Computed values

Q: What does anisotropic Eliashberg theory in r²SCAN give for NaCl-type SnAs?
A: The anisotropic Migdal–Eliashberg critical temperature Tc calculated with r²SCAN is 1.7 K.
In experiments on SnAs (Fm-3m), the superconducting temperature is 3.6 K (roughly, from the resistivity, on a crystal).

Task: estimate the anisotropic Eliashberg theory in r²SCAN result for beta′-AgZn [Pm-3m].
Answer: anisotropic Migdal–Eliashberg critical temperature Tc calculated with r²SCAN 0.2 K

Task: estimate the anisotropic Eliashberg theory in r²SCAN result for LiCuSb [#216].
Answer: anisotropic Migdal–Eliashberg critical temperature Tc calculated with r²SCAN 0.0 K

Task: estimate the anisotropic Eliashberg theory in r²SCAN result for ZrBeB [#194].
Answer: anisotropic Migdal–Eliashberg critical temperature Tc calculated with r²SCAN 1.4 K

Task: estimate the anisotropic Eliashberg theory in r²SCAN result for Mg₃GaN [#221].
Answer: anisotropic Migdal–Eliashberg critical temperature Tc calculated with r²SCAN 0.0 K

Task: estimate the anisotropic Eliashberg theory in r²SCAN result for Au3In [Pmmn].
Answer: anisotropic Migdal–Eliashberg critical temperature Tc calculated with r²SCAN 1.0 K

Task: estimate the anisotropic Eliashberg theory in r²SCAN result for Ca2AgAl3 [R-3m].
Answer: anisotropic Migdal–Eliashberg critical temperature Tc calculated with r²SCAN 0.3 K

Task: estimate the anisotropic Eliashberg theory in r²SCAN result for Li₄Si [#87].
Answer: anisotropic Migdal–Eliashberg critical temperature Tc calculated with r²SCAN 0.0 K

Task: estimate the anisotropic Eliashberg theory in r²SCAN result for SrGeH [Cmcm].
Answer: anisotropic Migdal–Eliashberg critical temperature Tc calculated with r²SCAN 1.7 K

Q: What does anisotropic Eliashberg theory in r²SCAN give for NaInPb₆ [#187]?
A: The anisotropic Migdal–Eliashberg critical temperature Tc calculated with r²SCAN is 5.9 K.

Q: What does anisotropic Eliashberg theory in r²SCAN give for Ca₂AgSi₃ [#69]?
A: The anisotropic Migdal–Eliashberg critical temperature Tc calculated with r²SCAN is 0.0 K.

Q: What does anisotropic Eliashberg theory in r²SCAN give for LiSnSe2 [I41/amd]?
A: The anisotropic Migdal–Eliashberg critical temperature Tc calculated with r²SCAN is 3.8 K.

Q: What does anisotropic Eliashberg theory in r²SCAN give for ScAl₃ [#139]?
A: The anisotropic Migdal–Eliashberg critical temperature Tc calculated with r²SCAN is 0.0 K.

Task: estimate the anisotropic Eliashberg theory in r²SCAN result for LiSn [#199].
Answer: anisotropic Migdal–Eliashberg critical temperature Tc calculated with r²SCAN 2.5 K

Q: What does anisotropic Eliashberg theory in r²SCAN give for Tc₂AlSi₂ [#139]?
A: The anisotropic Migdal–Eliashberg critical temperature Tc calculated with r²SCAN is 7.7 K.

Task: estimate the anisotropic Eliashberg theory in r²SCAN result for Li₅CuSi₂ [#115].
Answer: anisotropic Migdal–Eliashberg critical temperature Tc calculated with r²SCAN 0.2 K

Task: estimate the anisotropic Eliashberg theory in r²SCAN result for Hf₂CN [#166].
Answer: anisotropic Migdal–Eliashberg critical temperature Tc calculated with r²SCAN 1.4 K

Task: estimate the anisotropic Eliashberg theory in r²SCAN result for ScMgPd [#189].
Answer: anisotropic Migdal–Eliashberg critical temperature Tc calculated with r²SCAN 2.3 K

Q: What does anisotropic Eliashberg theory in r²SCAN give for NaRh3B2 [P6/mmm]?
A: The anisotropic Migdal–Eliashberg critical temperature Tc calculated with r²SCAN is 1.1 K.

Task: estimate the anisotropic Eliashberg theory in r²SCAN result for antiperovskite La₃PbC.
Answer: anisotropic Migdal–Eliashberg critical temperature Tc calculated with r²SCAN 5.0 K

Q: What does anisotropic Eliashberg theory in r²SCAN give for YRu₂Si₂ [#139]?
A: The anisotropic Migdal–Eliashberg critical temperature Tc calculated with r²SCAN is 0.0 K.

Task: estimate the anisotropic Eliashberg theory in r²SCAN result for antiperovskite Ti3InC [Pm-3m].
Answer: anisotropic Migdal–Eliashberg critical temperature Tc calculated with r²SCAN 0.0 K

Task: estimate the anisotropic Eliashberg theory in r²SCAN result for LuYHg₂ [#225].
Answer: anisotropic Migdal–Eliashberg critical temperature Tc calculated with r²SCAN 0.5 K

Q: What does anisotropic Eliashberg theory in r²SCAN give for Pt5HgSi [P4/mmm]?
A: The anisotropic Migdal–Eliashberg critical temperature Tc calculated with r²SCAN is 0.6 K.

Task: estimate the anisotropic Eliashberg theory in r²SCAN result for SmRh3B2 [P6/mmm].
Answer: anisotropic Migdal–Eliashberg critical temperature Tc calculated with r²SCAN 5.2 K

Task: estimate the anisotropic Eliashberg theory in r²SCAN result for La₃AlO [#221].
Answer: anisotropic Migdal–Eliashberg critical temperature Tc calculated with r²SCAN 0.0 K

Q: What does anisotropic Eliashberg theory in r²SCAN give for AgCdAl₈ [#160]?
A: The anisotropic Migdal–Eliashberg critical temperature Tc calculated with r²SCAN is 0.2 K.

Task: estimate the anisotropic Eliashberg theory in r²SCAN result for ThIr2Ge2 [P4/nmm].
Answer: anisotropic Migdal–Eliashberg critical temperature Tc calculated with r²SCAN 5.5 K

Q: What does anisotropic Eliashberg theory in r²SCAN give for Ac₂RuZn [#38]?
A: The anisotropic Migdal–Eliashberg critical temperature Tc calculated with r²SCAN is 3.6 K.

Q: What does anisotropic Eliashberg theory in r²SCAN give for SmIr₃B₂ [#191]?
A: The anisotropic Migdal–Eliashberg critical temperature Tc calculated with r²SCAN is 5.9 K.

Q: What does anisotropic Eliashberg theory in r²SCAN give for NbH [#67]?
A: The anisotropic Migdal–Eliashberg critical temperature Tc calculated with r²SCAN is 0.3 K.

Task: estimate the anisotropic Eliashberg theory in r²SCAN result for CeRhPt₄Si [#123].
Answer: anisotropic Migdal–Eliashberg critical temperature Tc calculated with r²SCAN 0.0 K